1. PtRhGe in F-43m: r2SCAN volume 15.9 Å3/atom
2. AuLiBa2As2 in P-6m2: r2SCAN+SOC volume 27.3 Å3/atom
3. ordered CdSe0.8Te0.2 in R-3m: r2SCAN volume 24.0 Å3/atom
4. TiV2CN2 in I4mm: r2SCAN+SOC volume 9.0 Å3/atom
5. cubic spinel In2CdO4, -2% (110) biaxial strain: PET-OMat-S (machine-learned potential) volume 14.2 Å3/atom [measured: unstrained In2CdO4 (Fd-3m): volume = 13.75 Å³/atom (diffraction)]
6. SnNi2Zr2 in Cmmm: PBEsol volume 17.1 Å3/atom [measured: SnNi2Zr2 (P4/mbm): volume = 17.05 Å³/atom (diffraction)]
7. La4Sc in R-3m, at 2 GPa: optB88-vdW volume 33.3 Å3/atom
8. WRb2CsO3F3 in R3: LDA volume 18.3 Å3/atom
9. Pb7S5SeTe in R3m: MACE-MPA-0 (machine-learned potential) volume 28.8 Å3/atom
10. SnTi2 in P6_3/mmc: PBEsol volume 17.7 Å3/atom [measured: volume = 17.81 Å³/atom (diffraction)]
11. AlInLi2SeS3 in P1: LDA volume 21.0 Å3/atom
12. CdSbO2F in P2_1/m, -0.5% (100) biaxial strain: rVV10 volume 16.0 Å3/atom
13. CuPt2Hf in P4/mmm: HSE06 volume 15.6 Å3/atom
14. Zn3Au in Pm-3m: PET-OMat-S (machine-learned potential) volume 15.5 Å3/atom [measured: Zn3Au (Pm-3n): volume = 15.43 Å³/atom (diffraction)]
15. HgTa8 in I4/mmm: HSE03 volume 18.3 Å3/atom
16. Al2Ti5 in C2/m, P = 6 GPa: r2SCAN volume 15.8 Å3/atom